Crystal  Symmetry  Theory  Cell volume per atom [Å3/atom]  measured
trigonal Co2P2Zr  P-3m1  MACE-MPA-0 (machine-learned potential)  14.1  -
Hf3ZrO8  C2/m  DFT-LDA  12.2  -
rhombohedral Cd6S7Zn  R3m  r2SCAN meta-GGA  24.5  -
3R-NbSe2  -  r²SCAN+D3(BJ)  22.0  volume 21.62 Å³/atom (diffraction)